rhombohedral NiMgO<sub>2</sub> (R-3m), (11-20)-oriented surface, 7.5 Å thick layer
functional: LDA
largest local spin magnetic moment μ<sub>spin</sub>: 1.469 μ_B

orthorhombic CuLi<sub>2</sub>O<sub>2</sub> (Immm)
functional: r2SCAN
largest local spin magnetic moment μ<sub>spin</sub>: 0.618 μ_B
experiment: ordered moment = 0.92 μB (for Cu, very low temperature)

antifluorite ReK<sub>2</sub>Cl<sub>6</sub> (Fm-3m)
functional: HSE06
remark: not the ground state
largest local spin magnetic moment μ<sub>spin</sub>: 2.629 μ_B
experiment: ordered moment = 2.7 μB (for Re, neutron diffraction)

rhombohedral ordered NiHf<sub>0.5</sub>Ti<sub>0.5</sub>O<sub>3</sub> (R3)
functional: r2SCAN0
largest local spin magnetic moment μ<sub>spin</sub>: 1.770 μ_B

scacchite (MnCl<sub>2</sub>), free-standing 2D crystal, number of layers: 3
functional: HSE06
remark: not the ground state
largest local spin magnetic moment μ<sub>spin</sub>: 4.574 μ_B

TiVP2Te6 (C2), sheet, 1 layer
functional: HSE06
largest local spin magnetic moment μ<sub>spin</sub>: 2.477 μ_B

rhombohedral Sn<sub>2</sub>AgIrHf<sub>2</sub> (R3m), neutral Hf self-interstitial, 24-atom supercell
functional: SCAN
largest local spin magnetic moment μ<sub>spin</sub>: 0.704 μ_B

tetragonal MnNaAs (P4/nmm)
functional: PBE
largest local spin magnetic moment μ<sub>spin</sub>: 3.283 μ_B
experiment: ordered moment = 4.01 μB (powder, for Mn, 14 K, neutron diffraction)

C1b PtMnSb, (110)-oriented surface, 6.5 Å thick layer
functional: PBE
largest local spin magnetic moment μ<sub>spin</sub>: 4.398 μ_B

monoclinic NbTaO<sub>5</sub> (P2/m), N dopant on an O site (next to 2 Nb), substitution level 1/20
functional: PBE
remark: doubtful
largest local spin magnetic moment μ<sub>spin</sub>: 0.461 μ_B

hexagonal MnCsI<sub>3</sub> (P6<sub>3</sub>/mmc)
functional: r2SCAN
largest local spin magnetic moment μ<sub>spin</sub>: 4.461 μ_B
experiment: ordered moment = 3.7 μB (for Mn, at a low temperature, by neutron scattering)

rhombohedral CrAgS<sub>2</sub> (R3m), (11-20)-oriented surface, 3.5 Å thick layer
functional: PBEsol
largest local spin magnetic moment μ<sub>spin</sub>: 2.811 μ_B